| compound | space group | case | functional | computed band gap [eV] | lab value |
|---|---|---|---|---|---|
| CuCdGaS3 | Cm, no. 8 | - | HSE06 | 1.45 | - |
| Hg2STe | I-42d, no. 122 | - | HSE06 | 0.00 | - |
| MgHg3Se4 | Pm-3m, no. 221 | - | PBEsol | 0.00 | - |
| BaPtAu4 | Cmmm, no. 65 | - | HISS | 0.00 | - |
| CaNiGa6 | P4/mmm, no. 123 | - | HSE06 | 0.00 | - |
| BaGe2Br6 | C2/m, no. 12 | - | EV93 | 2.62 | - |
| SrPb2S3 | P-3m1, no. 164 | - | HSE06 | 1.79 | - |
| anticotunnite Li2O | - | - | PBE0 | 8.24 | Li2O (Fm-3m): band gap 8.0 eV |
| Ba3TiZr2O9 | P-3m1 | - | revPBE0 | 4.88 | - |
| Pb3Hf2SnO9 | P3m1 | - | HSE06 | 4.21 | - |
| In2Ga2AsBi3 | Pmm2, no. 25 | - | N12 | 0.00 | - |
| Ba2SnOS3 | Immm, no. 71 | - | DD-PBE0 | 1.79 | - |
| Co4ZrTaSi4 | Cmmm, no. 65 | under biaxial strain of +0.8% in the (001) plane | HSE06 | 0.00 | - |
| tetradymite-type Bi2Te2Se | R-3m | -1.5% uniaxial strain along [1-100] | evGW@r²SCAN | 0.74 | Bi2Te2Se (R-3m): band gap 0.3 eV (n-type) |
| CdAlAsS | R3m | on the lattice of CdGaAsS | WC | 1.27 | - |
| Mg2CdZnSe4 | P-42m | on the lattice of Mg2CdZnS4 | HSE06 | 3.23 | - |